Calculated properties

DFT-LDA gives rhombohedral Cd2Zn2S3Se in R3m a calculated smallest direct gap of 1.100 eV.

HSE06+D3 gives SnPt2O6 in C2/m a calculated smallest direct gap of 3.565 eV.

r2SCAN meta-GGA predicts that a (100)-oriented surface of orthorhombic KPdH (potassium palladium hydride) in Cmcm (10.9 Å slab) has a calculated smallest direct gap of 0.841 eV.

evGW0@r²SCAN gives orthorhombic KNa2P (potassium sodium phosphide) in Pmmn a calculated smallest direct gap of 1.087 eV.

HISS+SOC gives cubic Cs2KRhCl6 (cesium potassium rhodium chloride) in Fm-3m a calculated smallest direct gap of 4.296 eV and a hole mass (harmonic mean over directions) of 4.531 m_e.

HSE06 hybrid DFT predicts that a (100)-oriented tetragonal TlAlPo2 surface in I4/mcm (8.6 Å slab) has a calculated smallest direct gap of 1.145 eV.

WC gives tetragonal Ca3Al2O6 (calcium aluminum oxide) in I4/mmm a calculated smallest direct gap of 2.585 eV.

HSE06 hybrid DFT predicts that a (11-20)-oriented surface of hexagonal ZnMoN2 (zinc molybdenum nitride) in P63mc (4.3 Å slab) has a calculated smallest direct gap of 0.939 eV.

GAM predicts that a (010)-oriented surface of monoclinic RbLiCd3O4 (rubidium lithium cadmium oxide) in Cm (3.7 Å slab) has a calculated smallest direct gap of 1.405 eV.

r2SCAN meta-GGA predicts that the (001) surface of RhNbO4 in P2/c (12.8 Å film) has a calculated smallest direct gap of 0.906 eV.

HSEsol gives a (010)-oriented surface of orthorhombic InAlN2 (indium aluminum nitride) in Pna21 (10.0 Å slab) a calculated smallest direct gap of 2.410 eV. Experimentally, Al0.5In0.5N (alloy, wurtzite, P63mc) has an optical gap of 2.56 eV (film, sputtered on sapphire, degenerate n-type 10^20-10^21 cm-3, Burstein-Moss shifted).

GGA-PBEsol predicts that tetragonal GeSc2Te4 in I-4m2 (remark: doubtful: the gap is so narrow that the bands may be crossed or inverted) has a calculated smallest direct gap of 0.071 eV.

optB88-vdW gives the (001) surface of SnGe3 in Cmcm (6.3 Å film, hydrogen-capped) a calculated smallest direct gap of 0.976 eV.

GGA-PBEsol gives a (100) thin film of AgBS2 (ca. 13 Å thick, in the ordered crystal's own setting, outermost S sites occupied by Te) a calculated smallest direct gap of 1.234 eV.

HSE06 hybrid DFT gives a (11-20)-oriented rhombohedral TlAsTe2 surface in R3m (4.2 Å slab) a calculated smallest direct gap of 1.704 eV.

vdW-DF2 gives a two-dimensional crystal of monoclinic Bi5SbS2Te7 in Cm (layer number N = 1) a calculated smallest direct gap of 1.034 eV.

HSE06 hybrid DFT gives tetragonal Y2VAsO8 in I-4m2 a calculated smallest direct gap of 5.154 eV.

r2SCAN meta-GGA gives Ba2ZnBi2 in Ibam a calculated smallest direct gap of 0.636 eV.

r2SCAN meta-GGA predicts that a (11-20)-oriented surface of rhombohedral ZnSe (zinc selenide) in R3m (4.0 Å slab) has a calculated smallest direct gap of 3.147 eV. Experiment gives bulk ZnSe (F-43m) a band gap of 2.58 eV (298 K, direct).

r2SCAN meta-GGA predicts that a (010)-oriented orthorhombic In2SnTeO8 surface in Cmmm (7.0 Å slab) has a calculated smallest direct gap of 1.921 eV.

GW (G0W0 from r²SCAN) predicts that a (001)-oriented cubic CoAsTe surface in P213 (8.9 Å slab) (remark: doubtful) has a calculated smallest direct gap of 0.901 eV.

HISS predicts that tetragonal AgCd2GaSe4 (silver cadmium gallium selenide) in I-42m has a calculated smallest direct gap of 1.802 eV and a hole mass (harmonic mean over directions) of 0.373 m_e. In experiments on AgCd2GaSe4 (Pmn21), the band gap is 1.7 eV (293 K, optical absorption edge).

HSE06 hybrid DFT gives a (11-20)-oriented surface of trigonal Cs2KI3 (cesium potassium iodide) in P-3m1 (5.2 Å slab) a calculated smallest direct gap of 4.657 eV.

HSE06+D3 predicts that a sheet of InGaSTe in R3m (2 layers) has a calculated smallest direct gap of 1.786 eV and a hole mass (harmonic mean over directions) of 3.022 m_e.

GGA-PBEsol gives a (111)-oriented surface of cubic RaF2 (radium fluoride) in Fm-3m (11.0 Å slab) a calculated smallest direct gap of 5.782 eV.

GAM gives Sc2S2Se in Immm a calculated smallest direct gap of 1.618 eV.

HSE06 hybrid DFT gives a (11-20)-oriented rhombohedral CsClF6 surface in R-3 (3.9 Å slab) a calculated smallest direct gap of 4.329 eV.

HSE06 hybrid DFT gives the (010) surface of LaNbO4 in P2/c (5.7 Å film) a calculated smallest direct gap of 5.928 eV. Experiment gives LaNbO4 (C2/c) an optical gap of 4.35 eV (from a fit that allows for excitons, at an unstated temperature, by diffuse reflectance, on a powder).

r²SCAN+rVV10 predicts that a two-dimensional crystal of rhombohedral MgSnGe2O6 in R3 (layer number N = 1) has a calculated smallest direct gap of 4.446 eV.

HISS+SOC predicts that monoclinic TaGaOCl4 in C2 has a calculated smallest direct gap of 3.451 eV and a hole mass (harmonic mean over directions) of 0.793 m_e.

DFT-LDA predicts that the (100) surface of SnSi3 in Pmmn (12.1 Å film, hydrogen-capped) has a calculated smallest direct gap of 0.990 eV.

r2SCAN meta-GGA gives a (100)-oriented surface of tetragonal CsSrBi intermetallic in P4/nmm (11.4 Å slab) a calculated smallest direct gap of 1.114 eV.